Calculated properties

DFT-HSE06 predicts that tetragonal Ta₂PbO₆ (P4/mmm) (under uniaxial strain of +0.75% in the [001] direction) has a calculated bandgap of 3.27 eV.
HISS gives cubic GaMg₃O (Pm-3m) a calculated bandgap of 0.00 eV.
DFT-HSE06 gives Zn3CdSSe2Te (P1) (+1.6% uniaxial strain along [001], other dimensions held) a calculated bandgap of 1.94 eV.
PBE0 gives trigonal MoCl₆ (P-31m) a calculated bandgap of 2.69 eV.
DFT-r2SCAN gives monoclinic V₂CaO₆ (C2/m) a calculated bandgap of 3.20 eV.
rVV10 predicts that Ti2HgIBr3 (Cm) has a calculated bandgap of 0.18 eV.
DFT-HSE06 gives tetragonal AlRuTa (I4mm) a calculated bandgap of 0.00 eV.
r2SCAN+D3(BJ) gives GaAlInB2N5 (Cm) (-1.6% biaxial strain in the (001) plane) a calculated bandgap of 2.32 eV.
HISS predicts that tetragonal ScYSbAsO₈ (I-4m2) has a calculated bandgap of 5.71 eV.
DFT-HSE06 predicts that monoclinic ordered Sn₀.₂₅Si₀.₆₂₅Ge₀.₁₂₅ (Pm) has a calculated bandgap of 0.60 eV.
B3LYP+SOC gives Cu2ZnO4 (I41/amd) a calculated bandgap of 2.51 eV.
DFT (LDA) predicts that tetragonal ZnRu₃SiGe (I4/mmm) has a calculated bandgap of 0.00 eV.
TPSSh predicts that hexagonal SiO₂ (P6₃22) (shear strain of +3.38% between the [11-20] and [1-100] directions) has a calculated bandgap of 6.82 eV. In the lab, unstrained SiO2 (quartz, P3121) shows a band gap of 9.0 eV (approximate).
M06-2X predicts that cubic AlLiK₂H₆ (Fm-3m) (at a pressure of 4.5 GPa) has a calculated bandgap of 6.32 eV.
DFT-PBEsol predicts that ZnTlAlSe3Te (P1) has a calculated bandgap of 0.38 eV.
DFT-HSE06 predicts that tetragonal WO₃ (P-42₁m) ((100) in-plane biaxial strain of -2.25%, no out-of-plane cell relaxation) has a calculated bandgap of 2.51 eV. Experiment gives unstrained WO3 (phase not stated) a band gap of 2.8 eV (indirect, approximate).
N12 predicts that tetragonal IrCoLaGe₂ (I-4m2) has a calculated bandgap of 0.00 eV.
DFT-HSE06 predicts that tetragonal ordered Mg₀.₂₅Zn₀.₇₅O (I4/mmm) has a calculated bandgap of 3.08 eV. In experiments on Mg0.25Zn0.75O (alloy, P63mc), the band gap is 3.83 eV (film, optical absorption).
GW (G0W0 from HSE06) predicts that monoclinic SnCaK₂S₄ (P2/m) has a calculated bandgap of 2.25 eV.
DFT-HSE06 gives BePbZnCdS4 (I-4) a calculated bandgap of 1.71 eV.
HISS+SOC gives chalcopyrite CuBSe₂ a calculated bandgap of 2.71 eV.
DD-PBE0 predicts that high-pressure clinoenstatite (MgSiO₃) (C2/c) has a calculated bandgap of 8.56 eV. When MgSiO3 (enstatite, Pbca) is measured, the band gap is 8.8 eV (300 K, normal-incidence specular reflectance).
r2SCAN+D3(BJ) gives rhombohedral ordered Ba₀.₅Sr₀.₅SeO₃ (R-3) a calculated bandgap of 4.72 eV.
M08-SO gives orthorhombic YSF (Pnma) ((001) in-plane biaxial strain of -3%, no out-of-plane cell relaxation) a calculated bandgap of 6.22 eV.
evGW0@r2SCAN predicts that monoclinic GaHg₂AgSe₂S₂ (Cm) has a calculated bandgap of 0.63 eV.
LAK predicts that rhombohedral Ga₄BAs₃Sb₂ (R3m) (constrained to the Al₄BAs₃Sb₂ lattice) has a calculated bandgap of 0.00 eV.
WC predicts that tetragonal TiBaN₂ (I-42d) has a calculated bandgap of 1.79 eV.
DFT-HSE06 predicts that triclinic GaPOTeSe₂ (P1) has a calculated bandgap of 2.32 eV.
DFT-HSE06 predicts that trigonal ordered In₀.₅Al₁.₅BSb₃ (P3m1) has a calculated bandgap of 0.00 eV.
DFT-r2SCAN predicts that monoclinic ThCdK₂S₄ (P2/m) has a calculated bandgap of 2.50 eV.
DFT-PBEsol gives tetragonal Ni₄Pd₃Co (P4/mmm) a calculated bandgap of 0.00 eV.
DFT-PBEsol predicts that Ba2AuAs (R-3m) has a calculated bandgap of 0.58 eV.